First-principles data

1. In4As3N (space group P-43m): DFT-PBE mean atomic volume 26.0 Å³/atom
2. CuPt-ordered AlGaAs2: DFT (LDA) mean atomic volume 22.6 Å³/atom
3. BiZrBaNaO6 (space group F-43m): DFT (r2SCAN) mean atomic volume 14.4 Å³/atom
4. zinc tin nitride (space group P3m1): SevenNet-l3i5 (machine-learned potential) mean atomic volume 14.1 Å³/atom
5. Zn2HgS2Se (space group P3m1): DFT-PBEsol mean atomic volume 22.2 Å³/atom
6. 2H-tin(IV) sulfide, -1% strain applied along the [1-100] axis: PBE+D3(BJ) mean atomic volume 22.4 Å³/atom
7. Ga2InP2As (space group Imm2): DFT-PBE mean atomic volume 23.5 Å³/atom
8. Al2NiTi (space group Pmc21): PET-OMat-S (machine-learned potential) mean atomic volume 14.4 Å³/atom
9. Ge2Sb2S2Te3 (space group Cm): DFT (r2SCAN) mean atomic volume 30.1 Å³/atom
10. cubic dirubidium hexafluoromanganate, -1.6% biaxial strain parallel to (111): AM05 mean atomic volume 17.5 Å³/atom; vs measured: unstrained Rb2MnF6 (Fm-3m): volume = 16.64 Å³/atom (diffraction)
11. ZnCdS2 (space group P3m1), +0.5% biaxial strain parallel to (0001): Stillinger-Weber (force field) mean atomic volume 22.3 Å³/atom
12. ZrCo3B2 (space group R-3m): DFT-PBE mean atomic volume 10.2 Å³/atom; vs measured: ZrCo3B2 (P6/mmm): volume = 10.39 Å³/atom (diffraction)
13. cubic strontium difluoride (space group Fm-3m): DFT (r2SCAN) mean atomic volume 16.2 Å³/atom; vs measured: volume = 15.54 Å³/atom (diffraction)
14. Ni2PtPd (space group Cmmm): MACE-MPA-0 (machine-learned potential) mean atomic volume 13.3 Å³/atom
15. ScGaN2 (space group P4/mmm), at 3 GPa: DFT-PBEsol mean atomic volume 10.3 Å³/atom
16. indium(III) antimonide-I: WC mean atomic volume 34.3 Å³/atom; vs measured: volume = 34.12 Å³/atom (diffraction)
17. Sn2ZrSr3O9 (space group Cmmm): DFT (r2SCAN) mean atomic volume 13.7 Å³/atom
18. Cd2SSe (space group P4/mmm): PET-OMAD-S (machine-learned potential) mean atomic volume 21.1 Å³/atom
19. Ag3ZrB2 (space group P6/mmm): DFT-PBEsol mean atomic volume 14.1 Å³/atom
20. SnFe3 (space group Fm-3m): DFT-PBE mean atomic volume 13.7 Å³/atom; vs measured: SnFe3 (P63/mmc): volume = 13.98 Å³/atom (diffraction)
21. NiAsSe (space group P213): SevenNet-l3i5 (machine-learned potential) mean atomic volume 16.8 Å³/atom; vs measured: volume = 16.66 Å³/atom (diffraction)
22. Ru3Ir2Co (space group P-3m1), -1.5% uniaxial strain along [0001]: DFT-PBEsol mean atomic volume 13.1 Å³/atom
23. WMoO6 (space group P4/n), -1% uniaxial strain along [100]: DFT-PBEsol mean atomic volume 13.4 Å³/atom
24. Cu2Ag2PF (space group P4mm): DFT (LDA) mean atomic volume 14.4 Å³/atom